DFT results

Formula; Space group; System; Theory; Remark; Result; expt.
Na2LiCa6N3Se3; C2/m; -; HSE; -; calculated Eg 1.8 eV; -
ordered Mg₀.₂₅Zn₀.₇₅O; P2₁/m, monoclinic; -; AK13; -; "calculated largest gap near EF 2.571 eV; calculated gap between the highest occupied and lowest unoccupied levels 2.571 eV"; Mg0.25Zn0.75O (alloy, wurtzite, P63mc): band gap 3.8 eV (film, 300 K, optical absorption)
intermetallic AgCu₂Al₄ (100) surface; I4mm, tetragonal; 4.1 Å slab; v2-sregTM; doubtful: the cell's symmetry or starting geometry may have kept it from a lower structure; DOS within ~0.2 eV of EF 0.358 states/eV per atom; -
intermetallic VFe₄Au; F-43m, cubic; neutral vacancy on the Fe sublattice (v_Fe), supercell size: 24 atoms; r²SCAN; doubtful; "DOS within ~0.4 eV of EF 0.611 states/eV per atom; spin polarisation in the vicinity of the Fermi level -49.36 %; net magnetic moment of the simulation cell (spin only) 28.63 μ_B; maximum site-projected spin moment 2.864 μ_B"; -
barium scandium iridium oxide (BaScIrO₆); P312, trigonal; (11-20) facet, 5.3 Å slab; HSE; doubtful: this k-mesh is coarse for a metal; electron affinity (EA) 5.0 eV; -
intermetallic MgPt₃; Cmmm, orthorhombic; -; DFT-LDA; -; "DOS within ~0.4 eV of EF 0.637 states/eV per atom; G_Hill 88.16 GPa; Hill Young's modulus EH 234.6 GPa; ν (Hill average) 0.331"; -
ordered Cu₂Zn₀.₅Hg₀.₅GeSe₃Te; Amm2, orthorhombic; -; BEEF-vdW; doubtful: it includes the strain energy of another functional's geometry; enthalpy of mixing ΔH_mix from the Amm2 end members Cu₂HgGeSe₃Te and Cu₂ZnGeSe₃Te 10.46 meV/atom; -
tantalum tungsten carbide (Ta₆WC₇); P-1, triclinic; neutral interstitial B atom (Bᵢ), supercell size: 42 atoms; r²SCAN; -; DOS within ~0.4 eV of EF 0.308 states/eV per atom; -
Ti3AuAl2; P4/mmm; (110) surface, 6.0 Å film; GGA-PBEsol; -; DOS within ~0.2 eV of EF 1.194 states/eV per atom; -
In3GaSe4; R3m; Sn substituting for In (site 2 of 3), 1 in 12; rVV10; doubtful: the moment doesn't fit the electron count, so bands are partly filled on this k-mesh; calculated gap between the highest occupied and lowest unoccupied levels 0.000 eV; -
Pb₂SnS₂Te; P-3m1, trigonal; -; r²SCAN; -; calculated Eg 0.4 eV; -
MgLaNiAl; Cmc21; (110) surface, 4.0 Å film; r2SCAN+rVV10; -; WF 3.5 eV; -
intermetallic SrMgPdZn; R3m, rhombohedral; neutral Pd on the Mg site (PdMg), supercell size: 32 atoms; r²SCAN; -; DOS within ~0.4 eV of EF 0.434 states/eV per atom; -
Ga₃PAsSb; P-4m2, tetragonal; Se-for-As substitution (SeAs), 1 out of 4; GGA-PBEsol; doubtful; substitutional energy 0.3 eV; -
ordered W₀.₅Mo₀.₅Al₅; P312, trigonal; Zn-for-Al substitution (ZnAl) (site 1 of 5), 1 out of 30; GAM; -; DOS within ~0.4 eV of EF 0.201 states/eV per atom; -
intermetallic HfFe₆Ga₆; Immm, orthorhombic; neutral vacancy on the Fe sublattice (VFe) (site 2 of 2), 26-atom supercell, referenced to the pure elements; SevenNet-0 (machine-learned potential); -; defect formation enthalpy ΔHf 1.0 eV; -
MnGa₂O₄ (manganese gallate); C2/m, monoclinic; (110) facet, 8.6 Å slab; DFT-LDA; not the ground state; ionization potential (IP) 4.6 eV; -
HgIn₄As₄Se; R3m, rhombohedral; -; r²SCAN; -; calculated gap between the highest occupied and lowest unoccupied levels 0.000 eV; -
yttrium hafnium phosphide (YHfP₂); R-3m, rhombohedral; (11-20) facet, 7.6 Å slab; HSE; -; WF 3.6 eV; -
LaFeCN; P4/nmm; Mn substituting for Fe, 1 in 8; r2SCAN+rVV10; doubtful: the cells may be in different spin or electronic states, so their differences needn't come from the stated change; substitutional energy -2.1 eV; -
lutetium aluminum carbide (LuAl₃C₃); P6₃/mmc, hexagonal; neutral vacancy on the Al sublattice (VAl) (3-fold site), supercell size: 56 atoms; HSE; doubtful: a hybrid seldom loses a moment, so this one has probably kept a false state from its start; "calculated largest gap near EF 0.752 eV; calculated gap between the highest occupied and lowest unoccupied levels 0.000 eV; net magnetic moment of the simulation cell (spin only) 0.000 μ_B; maximum site-projected spin moment 0.009 μ_B"; -
intermetallic MgSc₂Hf (110) surface; P4/mmm, tetragonal; 9.0 Å slab; WC; -; WF 2.7 eV; -
zirconium oxide (Zr₂O); P4₂/mnm, tetragonal; -; MACE-MPA-0 (machine-learned potential); -; cell volume per atom 16 A^3/atom; -
GeSi₂; Pm, monoclinic; Sb-for-Si substitution (SbSi) (site 4 of 8), 1 out of 16; GGA-PBEsol; doubtful; substitutional energy 0.8 eV; -